{"compound": "ordered SnSe0.5Te0.5", "space_group": "R-3m", "system": "3 GPa", "method": "DFT-PBEsol", "frequency of the lowest Γ-point optical mode (negative values denote imaginary frequencies) [cm⁻¹]": 64.82}
{"compound": "Au3InSn4", "space_group": "P-3m1", "system": "-2.25% biaxial strain in the (11-20) plane", "method": "PET-MAD-S 1.6 (machine-learned potential)", "volume per atom [Å3/atom]": 24.1}
{"compound": "Al6P5As", "space_group": "P3m1", "method": "GFN1-xTB (tight binding)", "arithmetic mean of the Voigt and Reuss shear moduli [GPa]": 36.04, "aggregate Young's modulus Y (VRH) [GPa]": 92.11, "stiffness matrix element C11 [GPa]": 125.0, "stiffness matrix element C12 [GPa]": 45.22, "stiffness matrix element C13 [GPa]": 37.13, "stiffness matrix element C33 [GPa]": 133.0}
{"compound": "Co2AlCu", "space_group": "P-6m2", "system": "on the lattice of Co2NiCu", "method": "DFT-PBE", "mean nearest-neighbor separation [Å]": 2.483, "average Al-site bond length (12 nearest neighbors) [Å]": 2.488}
{"compound": "Zn2GeSiN4", "space_group": "P21", "system": "+4.5% shear strain between [001] and [010]", "method": "MACE-MPA-0 (machine-learned potential)", "total energy per atom referenced to zero strain [meV per atom]": 6.467, "σ_shear [GPa]": 4.094}
{"compound": "Ti3NbCo12", "space_group": "Cmmm", "method": "DFT-PBEsol", "longest Co–X distance (X = first-shell neighbor) [Å]": 2.524}
{"compound": "ordered CdCl1.5Br0.5", "space_group": "P-6m2", "method": "DFT-PBEsol", "remark": "without LO-TO splitting", "ω_max(Γ) [cm⁻¹]": 298}
{"compound": "Hf2ZrCP", "space_group": "R3m", "method": "PET-MAD-S 1.6 (machine-learned potential)", "frequency of the lowest Γ-point optical mode (negative values denote imaginary frequencies) [cm⁻¹]": 84.96}
{"compound": "BiCu", "space_group": "P63/mmc", "method": "PW91", "volume per atom [Å3/atom]": 21.9}
{"compound": "In3GaAs4", "space_group": "R3m", "method": "DFT-PBEsol", "formation enthalpy [eV/atom]": -0.23}
{"compound": "Ta2NbP3", "space_group": "P-62m", "system": "4 GPa", "method": "DFT-PBE", "computed bandgap energy [eV]": 0.00}
{"compound": "Ga2Al3Sb4As", "space_group": "R3m", "method": "PET-OMAD-S (machine-learned potential)", "volume per atom [Å3/atom]": 27.6}
{"compound": "BaS", "space_group": "P6_3/mmc", "system": "initial structure: wurtzite", "method": "DFT (LDA)", "remark": "without LO-TO splitting", "ω_max(Γ) [cm⁻¹]": 192, "experiment": "BaS (Fm-3m): highest zone-centre phonon 150 cm⁻¹ (infrared reflection TO mode)"}
{"compound": "TiMo2SnS8", "space_group": "C2/m", "method": "DFT-r2SCAN", "density of states within about 0.4 eV of the Fermi energy [states/eV per atom]": 0.449}
{"compound": "quartz (SiO2)", "space_group": "P3_221", "method": "HSE06@PBE", "computed bandgap energy [eV]": 7.67, "experiment": "band gap 9.0 eV (quartz, approximate)"}
{"compound": "MgSnSi2O7", "space_group": "C2", "method": "DFT-r2SCAN", "average electron effective mass [mₑ]": 0.46}
{"compound": "BaTeF6", "space_group": "Fdd2", "system": "+2% strain along [010], no Poisson relaxation", "method": "optB88-vdW", "remark": "doubtful", "average electron effective mass [mₑ]": 3.87}
{"compound": "wurtzite InN", "system": "0.5 GPa", "method": "DFT-PBE", "volume per atom [Å3/atom]": 16.1, "experiment": "InN (P63mc) at ambient pressure: volume 15.39 Å³/atom (diffraction)"}
{"compound": "rhombohedral LaAlO3", "space_group": "R-3c", "system": "at 2 GPa", "method": "DFT-r2SCAN", "remark": "doubtful: it includes the strain energy of another functional's geometry", "enthalpy difference with respect to the Imma structure [meV per atom]": -0.070}
{"compound": "Na4RuIrO6", "space_group": "C2", "system": "2 GPa", "method": "vdW-DF-cx", "volume per atom [Å3/atom]": 11.1}
{"compound": "CrZrCN", "space_group": "P4/mmm", "method": "DFT (LDA)", "net spin moment [μ_B/atom]": 0.46}
{"compound": "ordered SnS1.5Te0.5", "space_group": "Ima2", "method": "DFT-PBE", "formation enthalpy [eV/atom]": -0.28}
{"compound": "Cd4SSeTe2", "space_group": "R3m", "method": "PET-OMAD-S (machine-learned potential)", "stiffness matrix element C44 [GPa]": 12.72, "ν_H": 0.352, "polycrystalline P-wave velocity [km/s]": 3.421, "polycrystalline shear wave velocity [km/s]": 1.634, "elastic Debye temperature θ_D [K]": 175.8}
{"compound": "MgMnS2", "space_group": "P-4m2", "method": "DFT (LDA)", "largest on-site spin moment [μB]": 4.343}
{"compound": "Au2CdSnTe4", "space_group": "I-42m", "system": "1 GPa", "method": "DFT (LDA)", "density of states within about 0.2 eV of the Fermi energy [states/eV per atom]": 0.136}
{"compound": "klockmannite CuSe", "space_group": "P6_3/mmc", "method": "rev-vdW-DF2", "formation enthalpy [eV/atom]": -0.11, "experiment": "formation enthalpy -39.5 kJ/mol (298 K)"}
{"compound": "CrO", "space_group": "P4_2/mmc", "system": "under biaxial strain of +1.6% in the (001) plane", "method": "DFT-r2SCAN", "remark": "doubtful", "average electron effective mass [mₑ]": 0.99}
{"compound": "SrTiO3", "space_group": "P4mm", "system": "under biaxial strain of -0.8% in the (001) plane", "method": "MACE-MPA-0 (machine-learned potential)", "volume per atom [Å3/atom]": 12.3, "experiment": "unstrained SrTiO3 (Pm-3m): volume 11.85 Å³/atom (diffraction)"}
{"compound": "CdCl2", "system": "two-dimensional crystal", "method": "DFT (LDA)", "computed bandgap energy [eV]": 3.86}
{"compound": "wurtzite AlAs", "space_group": "P6_3mc", "system": "cell parameters taken from GaAs", "method": "DFT-PBE", "arithmetic mean of the Voigt and Reuss shear moduli [GPa]": 38.56, "aggregate Young's modulus Y (VRH) [GPa]": 96.61, "stiffness matrix element C11 [GPa]": 122.0, "stiffness matrix element C12 [GPa]": 42.98, "stiffness matrix element C13 [GPa]": 29.47, "experiment": "unstrained AlAs (F-43m): shear modulus 44 GPa, Young's modulus 116 GPa"}
{"compound": "B20 FeSi", "system": "under biaxial strain of +0.5% in the (111) plane", "method": "DFT-PBE", "volume per atom [Å3/atom]": 11.1}
{"compound": "ZrTi2N3", "space_group": "I4/mmm", "method": "PET-OMat-S (machine-learned potential)", "volume per atom [Å3/atom]": 10.6}